Experimentally, Th2S3 (Pnma) has a formation enthalpy of -1082.7 kJ/mol (298 K). When Th2S3 (space group Pnma, No. 62) is calculated with vdW-DF2, the heat of formation is -2.1 eV atom⁻¹. When Al2Fe3Si4 (space group Cmcm, No. 63) is calculated with PET-OMat (a learned potential that was trained on PBE), at its own relaxed structure and not DFT's, the heat of formation is -0.4 eV atom⁻¹. When vacancy-ordered double perovskite SnCs2I6 is calculated with DFT (r2SCAN), the heat of formation is -1.1 eV atom⁻¹. When AgHf (space group P4/nmm, No. 129) is calculated with DFT (PBE), the heat of formation is -0.1 eV atom⁻¹. Experiment gives CdSiO3 (P21/c) a formation enthalpy of -1189 kJ/mol (monoclinic, 298 K). When CdSiO3 (space group P2_1/c, No. 14) is calculated with revPBE, the heat of formation is -2.0 eV atom⁻¹. Measurements on PtS (P42/mmc) find a formation enthalpy of -82.43 kJ/mol (cooperite, 298.15 K). When PtS (space group P4_2/mmc, No. 131) is calculated with PET-MAD (a learned potential that was trained on r²SCAN), at its own relaxed structure and not DFT's, the heat of formation is -0.5 eV atom⁻¹. When PrScO3 (space group Pnma) is calculated with DFT (PBE), the heat of formation is -3.5 eV atom⁻¹. In experiments on Mg2Ge (Fm-3m), the formation enthalpy is -115.2 kJ/mol (cubic, 298 K). When antifluorite Mg2Ge (space group Fm-3m) is calculated with MS2, the heat of formation is -0.3 eV atom⁻¹. When ZnCaOS (space group P6_3mc, No. 186) is calculated with LAK, the heat of formation is -2.1 eV atom⁻¹. When InPS4 (space group I-4, No. 82) is calculated with SCAN, the heat of formation is -0.5 eV atom⁻¹. Measurements on Ti5Si3 (P63/mcm) find a formation enthalpy of -139 kcal/mol (298 K). When hexagonal Ti5Si3 is calculated with revPBE, the heat of formation is -0.8 eV atom⁻¹. We ran DFT-LDA on Ca4PrO10B3 (space group Cm, No. 8) and found that its heat of formation is -3.3 eV atom⁻¹. We ran revPBE+D3 on AlNaGe (space group P4/nmm, No. 129) and found that its heat of formation is -0.2 eV atom⁻¹. In experiments on WSi2 (I4/mmm), the formation enthalpy is -22.168 kcal/mol (298 K). When tetragonal WSi2 (space group I4/mmm, No. 139) is calculated with optB88-vdW, the heat of formation is -0.2 eV atom⁻¹. We ran MS2 on α-AuTi and found that its heat of formation is -0.5 eV atom⁻¹. Experimentally, Na2O2 (P-62m) has a formation enthalpy of -510.9 kJ/mol (298 K). When Na2O2 (space group P-62m, No. 189) is calculated with BLYP, the heat of formation is -1.2 eV atom⁻¹. We ran BEEF-vdW on Pb2NbO2(SeO3)2Cl (space group P21) and found that its heat of formation is -1.5 eV atom⁻¹. Measurements on NaClO3 (P213) find a formation enthalpy of -365.77 kJ/mol (298 K). When cubic NaClO3 (structure from r2SCAN relaxation) is calculated with RPA, the heat of formation is -0.7 eV atom⁻¹. When HgCl2 (Pnma) is measured, the formation enthalpy is -53.6 kcal/mol (298 K). We ran LAK on HgCl2 (space group Pnma, No. 62) and found that its heat of formation is -0.8 eV atom⁻¹. We ran vdW-DF2 on Cd2EuP2 (space group P-3m1, No. 164) and found that its heat of formation is -0.6 eV atom⁻¹. When Zn2EuP2 (space group P-3m1, No. 164) is calculated with vdW-DF-cx, the heat of formation is -0.8 eV atom⁻¹. Measurements on Sc5Si3 (P63/mcm) find a formation enthalpy of -719.1 kJ/mol (solute-solvent drop calorimetry at 1473 K). When Sc5Si3 (space group P6_3/mcm, No. 193) is calculated with r²SCAN0, the heat of formation is -0.8 eV atom⁻¹. In the lab, Ti3Na2O7 (P21/m) shows a formation enthalpy of -3481.9 kJ/mol (monoclinic, 298 K). We ran hybrid DFT (HSE06) on Ti3Na2O7 (space group P2_1/m, No. 11) and found that its heat of formation is -2.9 eV atom⁻¹. We ran revTPSS on vacancy-ordered double perovskite Rb2TeBr6 (space group Fm-3m) and found that its heat of formation is -1.1 eV atom⁻¹. We ran PBE+D3 on monoclinic Mo3Al2O12 (remark: D3 may have made this false) and found that its heat of formation is -2.3 eV atom⁻¹. As measured, KClO3 (P21/m) has a formation enthalpy of -397.73 kJ/mol (298.15 K). When monoclinic KClO3 is calculated with revPBE+D3, the heat of formation is -0.8 eV atom⁻¹. Experiment gives TaAl3 (I4/mmm) a formation enthalpy of -26.1 kcal/mol (298 K). When D022 TaAl3 (space group I4/mmm) is calculated with r²SCAN, corrected for spin-orbit coupling, the heat of formation is -0.4 eV atom⁻¹. Experimentally, TlI (Cmcm) has a formation enthalpy of -31.1 kcal/mol, or -0.674 eV/atom (298 K). We ran SCAN on cubic TlI and found that its heat of formation is -0.7 eV atom⁻¹. When Cu3SbSe3 (Pnma) is measured, the formation enthalpy is -164 kJ/mol, or -0.2428 eV/atom (powder, 298 K, EMF). We ran HSE06, corrected for spin-orbit coupling on Cu3SbSe3 (space group Pnma) and found that its heat of formation is -0.3 eV atom⁻¹. Measurements on AlIr (Pm-3m) find a formation enthalpy of -185.5 kJ/mol, or -0.9613 eV/atom (powder, direct synthesis calorimetry). When CsCl-type AlIr is calculated with BEEF-vdW, with its ensemble's spread, the heat of formation is -0.9 eV atom⁻¹. Experiment gives Pb3Zr5 (P63/mcm) a formation enthalpy of -404 kJ/mol (give or take 0.032, by direct synthesis calorimetry). When Pb3Zr5 (space group P6_3/mcm, No. 193) is calculated with optB88-vdW, the heat of formation is -0.3 eV atom⁻¹. When skutterudite Ru4PrP12 is calculated with revPBE+D3, the heat of formation is -0.8 eV atom⁻¹.